DFT results

With DFT (PBEsol), we obtain for MnFePtNi [Pmmm] (remark: not the ground state) an enthalpy of formation of -0.11 eV atom⁻¹. With DFT (PBE), we obtain for Ca3SiGe5 [R3] (under biaxial strain of -0.8% in the (0001) plane) an out-of-plane strain normal to (0001) of 0.710 %. With DFT-LDA, we obtain for AlB2-type ZrB2 a density of electronic states g(E) within roughly 0.2 eV on either side of the Fermi level of 0.105 states/eV per atom. With PW91, we obtain for CoFe [C2/m] a volume per atom of 11.6 A^3/atom. When CoFe (Pm-3m) is measured, the volume is 11.66 Å³/atom (diffraction). Calculations on BeLa2Sb2Te [P-6m2] (pressure: 6 GPa) with DFT (PBE) yield a volume per atom of 33.9 A^3/atom. With PBE+U, we obtain for Eu2Cu3As4 [Ibam] a volume per atom of 20.3 A^3/atom. With r2SCAN meta-GGA, we obtain for Cr3Ge [Pm-3m] (-1.5% biaxial strain in the (111) plane) a mean Fermi velocity ⟨v_F⟩ of 2.729 10⁵ m/s, an energy relative to the unstrained structure of 7.416 meV/atom and an average in-plane stress (tensile positive) of -6.478 GPa. With DFT (PBEsol), we obtain for TaMoN2 [P-3m1] (+1.6% biaxial strain in the (10-10) plane) a volume per atom of 10.4 A^3/atom. Calculations on Sc3InN4 [R-3m] with DFT (PBE) yield a directional harmonic mean hole mass ⟨1/m_h*⟩⁻¹ of 0.402 mₑ. Calculations on Sc2InN3 [I4/mmm] with r2SCAN meta-GGA yield a calculated E_g of 0.92 eV. Calculations on Pb2ZrTiO6 [Amm2] with DFT (PBEsol) (remark: without LO-TO splitting) yield a highest phonon wavenumber at q = 0 (without LO–TO splitting) of 786 cm-1. Calculations on Ba2ZrTiO6 [P4/mmm] with SevenNet-l3i5 (machine-learned potential) yield an enthalpy of formation of -3.15 eV atom⁻¹. With DFT (PBE), we obtain for double perovskite Ba2ZnMoO6 (remark: without LO-TO splitting) a highest phonon wavenumber at q = 0 (without LO–TO splitting) of 738 cm-1. When it is measured, the highest zone-centre phonon is 785 cm⁻¹ (powder, Raman). With DFT (PBEsol), we obtain for Hf2PbSiO8 [I-4m2] an enthalpy of formation of -2.63 eV atom⁻¹. Calculations on HgPCl [Cm] (at the lattice parameters of HgPBr) with PBE+D3(BJ) yield a density of electronic states g(E) within roughly 0.2 eV on either side of the Fermi level of 0.096 states/eV per atom. Calculations on Na2Te3 [Cmce] with PBE+D3(BJ) (remark: without LO-TO splitting) yield a highest phonon wavenumber at q = 0 (without LO–TO splitting) of 173 cm-1. Calculations on cubic SrTiO3 [Pm-3m] (+1.2% uniaxial strain along [110]) with DFT (PBEsol) yield a calculated E_g of 1.76 eV. When unstrained SrTiO3 (Pm-3m) is measured, the band gap is 3.2 eV (bulk). With DFT (PBEsol), we obtain for RhPtNi3Al10 [Pm] a density of 5.229 g cm⁻³, an average nearest-neighbor distance ⟨d_NN⟩ of 2.451 angstrom, an a-axis length of 4.992 angstrom, a lattice constant b of 4.180 angstrom, a c-axis lattice parameter of 11.54 angstrom and a β (conventional cell) of 101.2 °. With DFT (PBE), we obtain for MnFePdNi5 [Amm2] (+3% biaxial strain in the (001) plane) a maximum first-shell Ni–neighbour separation r_max of 2.660 angstrom and an out-of-plane strain normal to (001) of -3.458 %. With BLYP, we obtain for ZrTi4N5 [R-3m] (remark: doubtful: it includes the strain energy of another functional's geometry) an enthalpy of formation of -1.87 eV atom⁻¹. With DFT (PBEsol), we obtain for rutile-type SiO2 (+4.5% [110] uniaxial strain, lateral dimensions fixed) an average nearest-neighbor distance ⟨d_NN⟩ of 1.774 angstrom, a minimum first-shell coordination distance d_min of Si of 1.761 angstrom and a maximum first-shell Si–neighbour separation r_max of 1.918 angstrom. With DFT (PBE), we obtain for Hf2GeSiO8 [I-4] (under biaxial strain of -2% in the (100) plane) a volume per atom of 10.0 A^3/atom. With r2SCAN meta-GGA, we obtain for alpha-AlAsO4 (remark: doubtful) a directional harmonic mean hole mass ⟨1/m_h*⟩⁻¹ of 3.999 mₑ. With DFT (PBEsol), we obtain for stannite-type Cu2MnSnS4 a volume per atom of 19.7 A^3/atom.